compound & space group & case & experimental value & functional & volume per atom [Å³/atom] \\
\hline
TaAlN & P4/nmm, #129 & - & - & PET-OMat-S (machine-learned potential) & 13 \\
Mo$_{3}$Ge & Pm$\bar{3}$m, #221 & - & - & r2SCAN & 15 \\
Tl2O & R-3m & - & volume 22.51 Å³/atom (diffraction) & r2SCAN+D3(BJ) & 23 \\
W$_{2}$B & I4/mcm, #140 & - & volume 12.26 Å³/atom (diffraction) & HSE06 & 12 \\
Au$_{5}$Zn & P$\bar{6}$2m, #189 & uniaxial [0001] strain of -1% & - & r2SCAN & 17 \\
Y$_{6}$CSb$_{2}$S$_{3}$ & C2/m, #12 & - & - & r2SCAN & 24 \\
ThSi2-type YSi2 & I41/amd & -0.5% biaxial strain in the (110) plane & unstrained YSi2 (P6/mmm): volume 17.53 Å³/atom (diffraction) & HSE06 & 19 \\
Pt$_{3}$Pd$_{2}$In & Fddd, #70 & at p = 7.5 GPa & - & r2SCAN & 15 \\